Compound & Space group & Case & Method & Volume [Å³/atom] & experimental value \\
\hline
zinc-blende InP & - & - & PET-MAD-S 1.6 (machine-learned potential) & 25.7 & volume = 25.41 Å³/atom (diffraction) \\
L10 NiPt & P4/mmm & - & GGA-PBE & 13.4 & - \\
4H-ZnS & - & -2.25% biaxial strain in the (0001) plane & GGA-PBEsol & 18.7 & unstrained ZnS (4-layer polytype, P63mc): volume = 19.81 Å³/atom (diffraction) \\
Pd3Ru2PtSi3 & Amm2 & +2% biaxial strain in the (001) plane & GGA-PBEsol & 14.1 & - \\